Simulation summary

- monoclinic MgAl3NOF12 (space group Cm): r2SCAN+rVV10 bulk modulus 69 GPa
- Ru4AlGe3 (space group P4/mmm): r2SCAN meta-GGA density 9.99 g/cm³, energy above competing phases 20 meV/atom, cohesive energy 5.43 eV/atom, states at Fermi level 0.20 per eV per atom
- monoclinic niobium(IV) oxide (space group C2/m): r2SCAN+rVV10 net moment 0.00 μB per atom
- zinc-blende ZnS: an optimally tuned hybrid (PBE-based, with a spin-orbit correction) calculated excess of the least direct gap over the band gap, by the optimally tuned hybrid 0.00 eV
- Na2CuAgH4 (space group Pmn21): HSE06+D3 calculated least direct gap 1.48 eV, density 4.07 g/cm³, energy above competing phases 90 meV/atom
- MgCu6Zn5 (space group P3m1): r2SCAN meta-GGA net moment 0.00 μB per atom
- trigonal Ca3Cu2Zn2P4 (space group P-3m1), temperature: 300, bands: hse06, carriers: electrons, doping: 19: strained cells' levels (r2SCAN, without spin-orbit coupling) electrons' deformation potential 3.1 eV
- orthorhombic BeGeN2 (space group Pmc2_1): HSE06 hybrid DFT calculated band gap 4.86 eV [experiment: band gap = 4.9 eV (powder, diffuse reflectance)]
- monoclinic Y2GaRuO6 (space group P2_1/c): r2SCAN meta-GGA (remark: the magnetic order is undecided) largest atomic moment 0.63 μB, magnetisation 0.00 T, lead of parallel spins over the best other order -1 meV per magnetic atom
- AgVO3 (space group R3c): r2SCAN+rVV10 density 6.25 g/cm³, energy above competing phases 76 meV/atom, cohesive energy 5.14 eV/atom [experiment: AgVO3 (orthorhombic): density = 5200 kg/m³, or 5.2 g/cm³]
- triclinic SnTa2MoTeSe2S3 (space group P-1): r2SCAN meta-GGA static permittivity 37.6
- Mn2FeGa (space group Imm2): r2SCAN meta-GGA net moment 0.00 μB per atom [experiment: Mn2FeGa (tetragonal Heusler (D0_22-type), I4/mmm): saturation moment per atom = 0.1775 μB (5 K, magnetometry)]
- InTaF6 (space group Fm-3m): HSE06 hybrid DFT calculated band gap 4.69 eV
- orthorhombic Tl2SnS3 (space group Pnma): r2SCAN+rVV10 net moment 0.00 μB per atom
- monoclinic LiBi3S5 (space group C2/m): r2SCAN+rVV10 volume 23.9 Å³ per atom
- rhombohedral Ca3CdTe2Br4 (space group R3m): HSE06+D3 volume 30.2 Å³ per atom
- (110) tetragonal nickel(II) niobate surface (space group P4_2/mnm): r2SCAN+U surface energy 1.04 J/m²
- stannite Cu2ZnSiTe4 (space group I-42m), temperature: 300: derived from AMSET without the carriers' screening of phonons (r2SCAN's bands fitted to HSE06's, with spin-orbit coupling), and from the phonons' Boltzmann equation (r2SCAN) peak figure of merit with electrons at 600 K for the lattice scaled from 300 K 0.31
- monoclinic Sc7O2N5 (space group C2/m): r2SCAN meta-GGA volume 11.2 Å³ per atom
- tetragonal KCu3AuTe2 (space group P4/nmm): r2SCAN meta-GGA energy of formation -0.35 eV per atom
- (011) triclinic Bi2MnFeO6 surface (space group P1): r2SCAN meta-GGA surface energy 0.65 J/m²
- rhombohedral PtTe3 (space group R-3m): r2SCAN+rVV10 density 9.32 g/cm³, energy above competing phases 131 meV/atom, cohesive energy 3.60 eV/atom, states at Fermi level 0.58 per eV per atom
- monoclinic PrNdW2N6 (space group Pc): r2SCANh electronic permittivity 10.39, lowest optical vibration at Γ 82 cm⁻¹, highest vibration at Γ, with the longitudinal shift 1000 cm⁻¹
- tetragonal MgBeTe2 (space group P-4m2): r2SCAN+rVV10 density 4.34 g/cm³, cohesive energy 3.35 eV/atom
- cubic CdIn6Sb4Se4 (space group F-43m): r2SCAN+rVV10 energy of formation -0.36 eV per atom
- cubic Ti7TaC8 (space group Fm-3m): r2SCAN meta-GGA net moment 0.00 μB per atom
- rhombohedral Zr2S3 (space group R-3m): r2SCAN+rVV10, from the Fermi surface mean plasma frequency 2.97 eV
- ScAlZr12N16 (space group P4/mmm): r2SCAN meta-GGA net moment 0.00 μB per atom
- BaAuTiTaO6 (space group F-43m): HSE06, of the electrons alone, at long wavelengths birefringence 0.000, refractive index 2.415
- trigonal Pt3HfS8 (space group P-3m1): r2SCAN+rVV10 net moment 0.00 μB per atom
- Y2S3 (space group P-4m2): HSE06 hybrid DFT calculated least direct gap 1.41 eV [experiment: Y2S3 (monoclinic, P21/m): band gap = 2.58 eV]
- hexagonal TaFeB (space group P-62m): r2SCAN meta-GGA largest atomic moment 1.64 μB, magnetisation 0.12 T, size of the spin polarisation at Fermi level 28 %, lead of parallel spins over the best other order -107 meV per magnetic atom